Pb3Sn2S5 (space group C2/m); DFT-PBE; lattice constant a 13.94 Å; lattice constant b 4.203 Å; lattice constant c 10.29 Å; density 6.447 g/cm³; mean distance to the nearest neighbour 2.946 Å; β of the conventional cell 119.5 °
GaAlSbBi (space group P3m1), Si-for-Bi substitution (Si_{Bi}), doped with 25% silicon, biaxially strained by +0.75% in the ordered crystal's own (0001) plane; DFT-PBE; lattice constant a 4.494 Å; lattice constant c 7.165 Å; mean distance from the doped site to its 4 nearest neighbours 2.497 Å; change in volume per atom -2.304 %
o-HfO2 (space group Pca21), Cu-for-Hf substitution (Cu_{Hf}), site fraction 1/8; DFT (r2SCAN); lattice constant a 5.204 Å; lattice constant b 4.967 Å; lattice constant c 5.035 Å; mean distance from the doped site to its 7 nearest neighbours 2.145 Å; change in volume per atom -1.309 %
ordered Hf0.25Zr0.5Ti0.25O2 (space group Cmmm); DFT (r2SCAN); lattice constant a 6.757 Å; lattice constant b 6.790 Å; lattice constant c 6.352 Å; density 6.118 g/cm³; mean distance to the nearest neighbour 2.022 Å; shortest distance between two atoms 1.989 Å
SrAuSi3 (space group I4mm); DFT (r2SCAN); lattice constant a 4.409 Å; lattice constant c 9.980 Å; density 6.316 g/cm³; mean distance to the nearest neighbour 2.673 Å; shortest distance between two atoms 2.521 Å [experiment: a = 4.409, c = 9.947 Å]
Si (space group R-3m), substitutional Ga impurity (Ga_{Si}), (111)-oriented, in-plane biaxial strain of -2.4%, 1 of 32 sites doped; DFT-PBEsol; lattice constant a 3.751 Å; lattice constant c 9.555 Å; mean distance from the doped site to its 4 nearest neighbours 2.351 Å; change in volume per atom 0.307 %
alpha-PbO2-type SnO2; DFT (r2SCAN); lattice constant a 4.739 Å; lattice constant b 5.753 Å; lattice constant c 5.248 Å; density 6.996 g/cm³; mean distance to the nearest neighbour 2.038 Å; shortest distance between two atoms 2.038 Å [experiment: a = 4.714, b = 5.727, c = 5.214 Å (powder, X-ray diffraction, on the paper's own axes); SnO2 (tetragonal, P42/mnm): density = 7 g/cm³]
NiAl (space group P4/mmm), Fe substituting for Ni, under -1% of biaxial strain in the (001) plane, 1 in 16; DFT-PBE; lattice constant a 2.864 Å; lattice constant c 2.930 Å; mean distance from the doped site to its 8 nearest neighbours 2.488 Å; change in volume per atom -0.123 %
SnSi7C8 (space group R3m), N substituting for C (site 7 of 8), 12.5% N; DFT-PBEsol; lattice constant a 3.107 Å; lattice constant c 62.60 Å; mean distance from the doped site to its 4 nearest neighbours 2.060 Å; change in volume per atom -0.965 %
InAlAsSb (space group P3m1), Sn substituting for As (next to 4 Al), 11.1% Sn; DFT (r2SCAN); lattice constant a 4.344 Å; lattice constant c 21.43 Å; mean distance from the doped site to its 4 nearest neighbours 2.684 Å; change in volume per atom 1.030 %
Na5ReO6 (space group C2/m), Mg-for-Na substitution (Mg_{Na}) (site 1 of 3), Mg doping level: 20%; DFT-PBE; lattice constant a 5.484 Å; lattice constant b 9.492 Å; lattice constant c 5.717 Å; mean distance from the doped site to its 6 nearest neighbours 2.146 Å; change in volume per atom -6.222 %
chalcopyrite CuGaSe2; DFT-PBEsol; lattice constant a 5.590 Å; lattice constant c 11.12 Å; density 5.568 g/cm³; mean distance to the nearest neighbour 2.402 Å; shortest distance between two atoms 2.388 Å [experiment: a = 5.618, c = 11.01 Å (chalcopyrite, 298 K), density = 5.45 g/cm³ (chalcopyrite)]
In3GaP4 (space group R3m), Cd substituting for In (site 1 of 3), 1 in 12; DFT (r2SCAN); lattice constant a 4.083 Å; lattice constant c 40.38 Å; mean distance from the doped site to its 4 nearest neighbours 2.533 Å; change in volume per atom -0.247 %
Li4RhH4 (space group I4/m); DFT-PBEsol; lattice constant a 6.252 Å; lattice constant c 4.068 Å [experiment: a = 6.338, c = 4.113 Å (tetragonal, single crystal, single-crystal X-ray diffraction)]
ZnSiP2 (space group R3m), O-for-P substitution (O_{P}) (next to 1 Si and 3 Zn), site fraction 1/14; DFT-PBEsol; lattice constant a 3.730 Å; lattice constant c 18.21 Å; mean distance from the doped site to its 4 nearest neighbours 2.047 Å; change in volume per atom -3.342 %
LiHg3 (space group P63/mmc), (0001) biaxial strain, ε∥ = +1.2%; DFT-PBEsol; lattice constant a 6.318 Å; lattice constant c 4.712 Å [experiment: unstrained LiHg3 (Ni3Sn type, P63/mmc): a = 6.25 Å]
ordered Ge0.625Si0.375 (space group Cm); DFT-PBE; lattice constant a 14.82 Å; lattice constant b 3.978 Å; lattice constant c 6.895 Å
Zn3Ga2O6 (space group R3m); DFT-PBE; lattice constant a 3.239 Å; lattice constant c 42.12 Å
L21 Ni2ZnGe; DFT (r2SCAN); lattice constant a 5.736 Å
ordered In0.5Ga0.5S0.5Te0.25Se0.25 (space group P31m); PBE+D3(BJ); lattice constant a 6.712 Å; lattice constant c 16.44 Å
Ca4AlBi (space group P4mm), Na-for-Ca substitution (Na_{Ca}) (5-fold site), site fraction 1/16; DFT-PBE; lattice constant a 4.887 Å; lattice constant c 8.443 Å; mean distance from the doped site to its 5 nearest neighbours 3.553 Å; change in volume per atom 0.728 %
β-Si3N4, Sb-for-Si substitution (Sb_{Si}), site fraction 1/12; DFT-PBE; lattice constant a 7.795 Å; lattice constant c 2.987 Å; mean distance from the doped site to its 4 nearest neighbours 2.049 Å; change in volume per atom 4.649 %
A15 Mo3Si, Zn-for-Si substitution (Zn_{Si}), site fraction 1/8; DFT-PBE; lattice constant a 4.906 Å; mean distance from the doped site to its 12 nearest neighbours 2.759 Å; change in volume per atom 0.264 %
ScGaAlN3 (space group Imm2); DFT-PBE; lattice constant a 3.027 Å; lattice constant b 4.387 Å; lattice constant c 9.039 Å; density 5.082 g/cm³; mean distance to the nearest neighbour 2.085 Å; shortest distance between two atoms 2.048 Å